PBEsol gives HgGa2Se2 (R-3m) (remark: doubtful: it relaxed to a cell whose proportions differ from the given one's by over 8%) a volume of 26.2 Å3/atom.
PBEsol predicts that In5AlN6 (P3m1) has a volume of 14.6 Å3/atom.
r2SCAN+rVV10 gives MgB2GeO6 (R-3) (+4.5% biaxial strain in the (11-20) plane) a volume of 9.2 Å3/atom.
PET-OMat-S (machine-learned potential) gives wurtzite GaP (P6_3mc) (+0.75% biaxial strain in the (10-10) plane) a volume of 21.1 Å3/atom. Experimentally, unstrained GaP (F-43m) has a volume of 20.24 Å³/atom (diffraction).